tetragonal spinel Mn3O4 by revPBE (remark: not the ground state) -> largest local magnetic moment (spin contribution) 4.517 Bohr magnetons [measured: ordered moment = 3.17 μB (hausmannite, for Mn, 29 K, octahedral B' site)]
HfTi2V2N5 (Immm), (001) surface, 7.5 Å film by PBE (remark: doubtful: it includes the strain energy of another functional's geometry) -> surface energy γ 2.6 J/m2
defect chalcopyrite ZnGa2Te4, Pb_{Ga} defect (site 1 of 2), 1 out of 10 by LDA (remark: doubtful: it includes the strain energy of another functional's geometry) -> ΔE_sub 1.3 eV
ZrO2 (Pca21) by r²SCAN -> theoretical electronic band gap 4.4 eV [measured: ZrO2 (P21/c): band gap = 5.5 eV]
VNiSi (F-43m), Fe_{Ni} defect, with 12.5% iron by PBE -> net spin magnetization integrated over the cell 5.286 Bohr magnetons, largest local magnetic moment (spin contribution) 0.721 Bohr magnetons
(1 1 0)-oriented B1 SrTe surface, 14.0 Å thick layer by HSE06@PBE -> theoretical electronic band gap 2.3 eV [measured: bulk SrTe (Fm-3m): smallest direct gap = 3.6 eV (optical spectroscopy)]
GaAl5As6 (Pmm2), Si_{As} defect (site 2 of 4), 1 out of 12 by PET-OMAD-S (machine-learned potential) -> ΔE_sub 1.5 eV
(1 0 0)-oriented SrCu2O3 surface (Cmmm), 9.8 Å thick layer by PBEsol -> theoretical electronic band gap 0.0 eV
CsK3Ag2Bi2 (Pm) by PBEsol -> ΔE_f -0.3 eV atom⁻¹
GaAlSe3 (R3c) by PBEsol -> theoretical density 5.329 g/cm³, average nearest-neighbor distance 2.518 angstrom, a-axis length 6.435 angstrom, cell parameter along the c axis 17.39 angstrom, mean bond length at the Ga site for 6-fold coordination 2.596 angstrom
CuAu-type InGaP2, S_{P} defect, 1 out of 16 by PBEsol -> a-axis length 4.003 angstrom, cell parameter along the c axis 5.692 angstrom, average distance from the dopant site to its 4 nearest neighbors 2.537 angstrom, relative change in volume per atom 0.867 %
Zn4SeS3 (Cm) by LDA -> energy of mixing ΔE_mix (reference states: ZnSe and ZnS, both in space group P63mc) 9.034 meV atom⁻¹
(0 0 1)-oriented Ni3Sn2Sb2 surface (C2/m), 5.2 Å thick layer by PBE -> average nearest-neighbor distance 2.555 angstrom, film thickness t from the outermost nuclear positions 3.050 angstrom, shortest interatomic distance 2.530 angstrom
CaCu5 (P6/mmm), neutral Cu vacancy (8-fold site), 36-atom cell by r²SCAN -> density of states N(E) averaged over approximately E_F ± 0.4 eV 0.375 states/eV per atom
Cd6S5Se (P-3m1), As substituting for S (site 2 of 3), 1 in 15 by PBE+D3 (remark: doubtful: it includes the strain energy of another functional's geometry) -> ΔE_sub 1.9 eV
Ga4P3N (Amm2), neutral V_{N} defect, 32-atom cell, μ_i = μ_i(pure element) by LDA -> energy of formation 2.3 eV
(11-20)-oriented YScInN3 surface (P3m1), 6.7 Å thick layer by PBE -> average nearest-neighbor distance 2.149 angstrom, film thickness t from the outermost nuclear positions 5.142 angstrom, shortest interatomic distance 2.059 angstrom
SnGeS4 (P3m1) by PET-OMat-S+D3(BJ) (machine-learned potential) -> c44 5.14 GPa, Poisson's ratio (Hill) 0.298
Al3In3WO12 (R3) by PBEsol -> electron effective mass m* 0.35 m0
ScAlO3 (R3c) by rigid-ion Morse (force field) (remark: without LO-TO splitting) -> highest Γ-point phonon frequency 827 cm⁻¹
(1 1 0)-oriented Li2AgCd surface (F-43m), 9.1 Å thick layer by PBE -> density of states N(E) averaged over approximately E_F ± 0.2 eV 0.521 states/eV per atom
GeBi4Te7 (P-3m1), neutral V_{Bi} defect (site 1 of 2), 36-atom host supercell by r²SCAN (remark: doubtful: the moment doesn't fit the electron count, so bands are partly filled on this k-mesh) -> net spin magnetization integrated over the cell 1.203 Bohr magnetons, largest local magnetic moment (spin contribution) 0.160 Bohr magnetons
LaCuSb2 (P4/nmm), neutral V_{La} defect, 32-atom host supercell by PBEsol -> density of states N(E) averaged over approximately E_F ± 0.4 eV 0.373 states/eV per atom
K4IrO4 (I4/m) by r2SCAN+D3(BJ)-ATM -> electron effective mass m* 4.40 m0